formula  symmetry  system  functional  remark  result  measured
orthorhombic dicalcium cuprate  Immm  (100)-plane biaxial strain: -1%  r²SCAN  -  volume per atom 12 Å^3/atom  unstrained Ca2CuO3 (Immm): volume 12.56 Å³/atom (diffraction)
cubic GaAgZr  F-43m  -  vdW-DF-cx  -  enthalpy of formation -0.1 eV per atom  -
PdAs2  Pnnm  -  r2SCAN+rVV10  -  volume per atom 19 Å^3/atom  PdAs2 (Pa-3): volume 17.87 Å³/atom (diffraction)
monoclinic Hf<sub>2</sub>VS<sub>2</sub>Se<sub>4</sub>  C2  -  r2SCAN+rVV10  -  net spin moment 0.1 μB per atom  -
hexagonal AgSrAs  P6<sub>3</sub>/mmc  -  GGA-PBEsol  -  volume per atom 24 Å^3/atom  volume 24.55 Å³/atom (diffraction)
rhombohedral LuAg<sub>3</sub>Br<sub>6</sub>  R3  -  SevenNet-l3i5 (machine-learned potential)  -  lowest optical-branch frequency at the BZ center (negative for an imaginary mode) 29.81 1/cm  -
rhombohedral ordered AlP<sub>0.5</sub>Sb<sub>0.5</sub>  R3m  (10-10)-plane biaxial strain: -1.5%  GGA-PBEsol  -  energy relative to the unstrained structure 4.695 meV per atom; mean in-plane stress σ<sub>∥</sub> (positive = tensile) -2.026 GPa  -
hexagonal TaLuP<sub>2</sub>  P6<sub>3</sub>/mmc  -  HISS  without LO-TO splitting  top zone-centre optical mode 402 1/cm  -
Nb3Ru2Mo  Amm2  -  PET-OMat-S (machine-learned potential)  -  enthalpy of formation 0.0 eV per atom  -
rhombohedral Mg<sub>5</sub>Cd<sub>2</sub>Te<sub>7</sub>  R3m  -  HSE  -  theoretical band-gap energy 2.4 eV  -
monoclinic AuGeAs<sub>2</sub>  C2/m  -  r²SCAN  -  volume per atom 20 Å^3/atom  -
tetragonal Al<sub>2</sub>GeS  I-42d  -  HSE  -  theoretical band-gap energy 1.8 eV  -
orthorhombic ordered Ba<sub>0.75</sub>Sr<sub>0.25</sub>O<sub>2</sub>  Immm  -  GGA-PBEsol  -  effective mass of electrons 0.60 m_0  -
orthorhombic ZnHgMgTe<sub>3</sub>  Pmm2  -  GGA-PBEsol  without LO-TO splitting  top zone-centre optical mode 288 1/cm  -
rhombohedral ordered CaMg<sub>1.5</sub>Zn<sub>0.5</sub>  R-3m  -  GGA-PBEsol  -  density of states within about 0.2 eV of the Fermi energy 0.693 states/eV per atom; ħω_p (directional average) 5.157 eV; intraband plasma energy for polarisation parallel to the basal plane 5.070 eV; Drude plasma energy ħω_p along the c axis 5.328 eV; ⟨ρλ⟩ (orientational average) 11.91 10⁻¹⁶ Ω m²; in-plane ρλ product 12.27 10⁻¹⁶ Ω m²  -
AlTaO4  C2/c  -  r²SCAN  doubtful  volume per atom 10 Å^3/atom  AlTaO4 (C2/m): volume 11.73 Å³/atom (diffraction)
rhombohedral Zn<sub>7</sub>S<sub>2</sub>Se<sub>3</sub>Te<sub>2</sub>  R3m  -  GGA-PBEsol  -  lowest optical-branch frequency at the BZ center (negative for an imaginary mode) 26.98 1/cm  -
tetragonal InRuZr<sub>2</sub>  P4/mmm  lattice parameters set to Zr<sub>2</sub>FeIn values  r²SCAN  doubtful: it relaxed to a cell whose proportions differ from the given one's by over 8%; without LO-TO splitting  top zone-centre optical mode 212 1/cm  -
orthorhombic Pt<sub>4</sub>ScHfMg<sub>2</sub>Sr<sub>2</sub>  C222  -  r²SCAN  -  theoretical band-gap energy 0.0 eV  -
trigonal Zn<sub>2</sub>MgSeTe<sub>2</sub>  P3m1  +1.2% strain applied along the [0001] axis  GGA-PBEsol  -  volume per atom 28 Å^3/atom  -
tetragonal CrSr<sub>2</sub>O<sub>2</sub>Cl<sub>2</sub>  I4/mmm  lattice parameters set to Sr<sub>2</sub>CoO<sub>2</sub>Cl<sub>2</sub> values  SevenNet-l3i5 (machine-learned potential)  -  lowest optical-branch frequency at the BZ center (negative for an imaginary mode) 82.78 1/cm  -
hexagonal boron(III) chloride  P6<sub>3</sub>/m  -  HSE06+BSE  -  binding energy of the lowest zero-momentum exciton 3.564 eV; optical gap (lowest bright exciton) 4.606 eV; BSE refractive index at 589 nm 1.696  -
orthorhombic CdZnLa<sub>2</sub>Cs<sub>2</sub>Se<sub>6</sub>  Amm2  -  DFT-LDA  doubtful: it includes the strain energy of another functional's geometry  enthalpy of formation -1.4 eV per atom  -
tetragonal NiAuBaAs<sub>2</sub>  I-4m2  -  r2SCAN+rVV10  -  density of states within about 0.2 eV of the Fermi energy 0.616 states/eV per atom  -